{"formula": "La3IrSi3", "sg": "C2/m", "xc": "r2SCAN meta-GGA", "V/N [Å3/atom]": 24}
{"formula": "Ca8Rh3Ag2", "sg": "Cmmm, No. 65", "xc": "r2SCAN meta-GGA", "V/N [Å3/atom]": 27}
{"formula": "Ba3AgFe2O9", "sg": "P-3m1, No. 164", "xc": "r2SCAN+U", "V/N [Å3/atom]": 13}
{"formula": "CaZn2Sn2", "sg": "P21/m, No. 11", "xc": "r2SCAN meta-GGA", "V/N [Å3/atom]": 23}
{"formula": "KZnPdCl6", "sg": "C2, No. 5", "xc": "r2SCAN+rVV10", "V/N [Å3/atom]": 26}
{"formula": "Sc4TiAl5", "sg": "P4/mmm, No. 123", "xc": "r2SCAN meta-GGA", "V/N [Å3/atom]": 19}
{"formula": "Pt3In2Sb", "sg": "Cmcm", "xc": "r2SCAN meta-GGA", "V/N [Å3/atom]": 20}
{"formula": "LaRe2Si2", "sg": "Imma, No. 74", "xc": "r2SCAN meta-GGA", "V/N [Å3/atom]": 19, "observed": "volume = 18.08 Å³/atom (diffraction)"}
{"formula": "AgAu2GeTe4", "sg": "I-42m", "xc": "r2SCAN+rVV10", "V/N [Å3/atom]": 30}
{"formula": "Ta2CrB6", "sg": "P6/mmm, No. 191", "xc": "r2SCAN meta-GGA", "V/N [Å3/atom]": 9}
{"formula": "ZrFeAs", "sg": "I4/mmm, No. 139", "xc": "r2SCAN meta-GGA", "V/N [Å3/atom]": 16}
{"formula": "BaIrAs", "sg": "P213, No. 198", "xc": "r2SCAN+rVV10", "V/N [Å3/atom]": 25}
{"formula": "Ba5Rh3N3", "sg": "P-62m, No. 189", "xc": "r2SCAN meta-GGA", "V/N [Å3/atom]": 24}
{"formula": "FeCuAl2", "sg": "P4/mmm, No. 123", "xc": "r2SCAN meta-GGA", "V/N [Å3/atom]": 13}
{"formula": "Fe3Rh4Al", "sg": "Pmmm, No. 47", "xc": "r2SCAN meta-GGA", "V/N [Å3/atom]": 13}
{"formula": "Na4AgAuAs2", "sg": "C2/m", "xc": "r2SCAN meta-GGA", "V/N [Å3/atom]": 23}
{"formula": "C12H10Br2N2Zn", "sg": "P-1, No. 2", "xc": "r2SCAN+rVV10", "V/N [Å3/atom]": 12}
{"formula": "V3Ru2Rh", "sg": "P4/mmm, No. 123", "xc": "r2SCAN meta-GGA", "V/N [Å3/atom]": 14}
{"formula": "Sr2PtZnN", "sg": "P21/m", "xc": "r2SCAN meta-GGA", "V/N [Å3/atom]": 22}
{"formula": "LaCrSeO6", "sg": "P-31c", "xc": "r2SCAN+U", "V/N [Å3/atom]": 13}
{"formula": "Sc8RhAg2", "sg": "C2/m, No. 12", "xc": "r2SCAN meta-GGA", "V/N [Å3/atom]": 22}
{"formula": "Sc2Cr2C3", "sg": "C2/m, No. 12", "xc": "r2SCAN meta-GGA", "V/N [Å3/atom]": 12}
{"formula": "Ca4SnSe5", "sg": "C2/m", "xc": "r2SCAN+rVV10", "V/N [Å3/atom]": 26}
{"formula": "Cs5Tl2Br12", "sg": "P-1, No. 2", "xc": "r2SCAN+rVV10", "V/N [Å3/atom]": 42}
{"formula": "Ba2(PO4)Br", "sg": "P21/c, No. 14", "xc": "r2SCAN meta-GGA", "V/N [Å3/atom]": 22}
{"formula": "La4AlSbN", "sg": "Cmcm, No. 63", "xc": "r2SCAN+rVV10", "V/N [Å3/atom]": 29}
{"formula": "UZr2F11", "sg": "Ibam, No. 72", "xc": "r2SCAN+U", "V/N [Å3/atom]": 16}
{"formula": "Ba4PBr2Cl", "sg": "P2/m, No. 10", "xc": "r2SCAN+rVV10", "V/N [Å3/atom]": 34}
{"formula": "Ag6Zn3F14", "sg": "P3", "xc": "r2SCAN meta-GGA", "V/N [Å3/atom]": 13}
{"formula": "CaPd2AsP", "sg": "I4/mmm, No. 139", "xc": "r2SCAN meta-GGA", "V/N [Å3/atom]": 18}
{"formula": "Ti4Mo3Ir", "sg": "Pmmm", "xc": "r2SCAN meta-GGA", "V/N [Å3/atom]": 15}
{"formula": "NaLi2AlH6", "sg": "R3, No. 146", "xc": "r2SCAN meta-GGA", "V/N [Å3/atom]": 9}